{"formula": "ScGaAl2N4", "sg": "P4mm", "case": "-3% uniaxial deformation along [100], cell otherwise fixed", "xc": "PBE", "lowest optical phonon frequency at Γ (imaginary shown as negative) [cm^-1]": 152.8}
{"formula": "HgZnGa4S8", "sg": "C2", "xc": "PET-OMAD-S (machine-learned potential)", "lowest optical phonon frequency at Γ (imaginary shown as negative) [cm^-1]": 47.75}
{"formula": "LuBiAl2O6", "sg": "P4/mmm", "case": "at 7.5 GPa", "xc": "PBE", "lowest optical phonon frequency at Γ (imaginary shown as negative) [cm^-1]": -251.8}
{"formula": "WC-type NbN", "case": "-1.6% biaxial strain parallel to (10-10)", "xc": "PET-OMat-S (machine-learned potential)", "lowest optical phonon frequency at Γ (imaginary shown as negative) [cm^-1]": 534.3}
{"formula": "Be", "sg": "P6_3/mmc", "case": "-0.8% biaxial strain parallel to (0001)", "xc": "optB86b-vdW", "lowest optical phonon frequency at Γ (imaginary shown as negative) [cm^-1]": 466.0}
{"formula": "ThOs2B2", "sg": "Fddd", "case": "+0.5% biaxial strain in the (010) plane", "xc": "r2SCAN", "lowest optical phonon frequency at Γ (imaginary shown as negative) [cm^-1]": 60.17}
{"formula": "WMo", "sg": "Cmme", "xc": "PBEsol", "lowest optical phonon frequency at Γ (imaginary shown as negative) [cm^-1]": 104.5}
{"formula": "GeZrO4", "sg": "R-3m", "xc": "SevenNet-0+D3(BJ) (machine-learned potential)", "lowest optical phonon frequency at Γ (imaginary shown as negative) [cm^-1]": -121.5}
{"formula": "Pt2OTe", "case": "sheet", "xc": "PET-OMat-S (machine-learned potential)", "lowest optical phonon frequency at Γ (imaginary shown as negative) [cm^-1]": -160.3}
{"formula": "Sr3Sc3In2C2", "sg": "P-4m2", "xc": "PET-OMat-S (machine-learned potential)", "lowest optical phonon frequency at Γ (imaginary shown as negative) [cm^-1]": -290.2}
{"formula": "Rb4CdAsP", "sg": "R3m", "xc": "PBEsol", "lowest optical phonon frequency at Γ (imaginary shown as negative) [cm^-1]": 34.56}
{"formula": "NiHf2", "sg": "Fm-3m", "xc": "LDA", "lowest optical phonon frequency at Γ (imaginary shown as negative) [cm^-1]": 154.0}
{"formula": "KLaHf2O6", "sg": "Amm2", "xc": "MACE-MPA-0 (machine-learned potential)", "lowest optical phonon frequency at Γ (imaginary shown as negative) [cm^-1]": -30.87}
{"formula": "Cd5Zn3Se8", "sg": "Cm", "xc": "Stillinger-Weber (force field)", "lowest optical phonon frequency at Γ (imaginary shown as negative) [cm^-1]": 50.60}
{"formula": "YSc2InN4", "sg": "P4/mmm", "xc": "MACE-MPA-0 (machine-learned potential)", "lowest optical phonon frequency at Γ (imaginary shown as negative) [cm^-1]": 98.12}
{"formula": "FeTaSe4", "case": "2D sheet, uniaxially strained by +3.6% along a shortest lattice vector, transverse dimensions unchanged", "xc": "PET-MAD-S 1.6 (machine-learned potential)", "lowest optical phonon frequency at Γ (imaginary shown as negative) [cm^-1]": 66.92}
{"formula": "RbKAs2F12", "sg": "P-1", "xc": "PBEsol", "lowest optical phonon frequency at Γ (imaginary shown as negative) [cm^-1]": 23.74}
{"formula": "SnSi5Ge6", "sg": "C2", "case": "+1% biaxial strain parallel to (010)", "xc": "PET-MAD-S 1.6 (machine-learned potential)", "lowest optical phonon frequency at Γ (imaginary shown as negative) [cm^-1]": 80.34}
{"formula": "alpha-cristobalite SiO2", "xc": "PBEsol", "lowest optical phonon frequency at Γ (imaginary shown as negative) [cm^-1]": 45.42, "ε∞ (isotropic average)": 2.254, "observed": "electronic permittivity = 2.2 (along c)"}
{"formula": "MoCoP2", "sg": "P-3m1", "xc": "MACE-MPA-0 (machine-learned potential)", "lowest optical phonon frequency at Γ (imaginary shown as negative) [cm^-1]": 162.5}
{"formula": "1T-TiSe2", "sg": "P-3m1", "case": "+0.5% biaxial strain in the (0001) plane", "xc": "PBE+D3(BJ)", "lowest optical phonon frequency at Γ (imaginary shown as negative) [cm^-1]": 140.3}
{"formula": "ZrTaGe2", "sg": "Pmmm", "xc": "PET-OMAD-S (machine-learned potential)", "lowest optical phonon frequency at Γ (imaginary shown as negative) [cm^-1]": -35.93}
{"formula": "BiTeI", "case": "2D sheet", "xc": "LDA", "lowest optical phonon frequency at Γ (imaginary shown as negative) [cm^-1]": 72.49}
{"formula": "WS3", "sg": "Pm-3m", "case": "+4.5% biaxial strain parallel to (001), zero out-of-plane strain", "xc": "r2SCAN", "remark": "doubtful", "lowest optical phonon frequency at Γ (imaginary shown as negative) [cm^-1]": -188.1}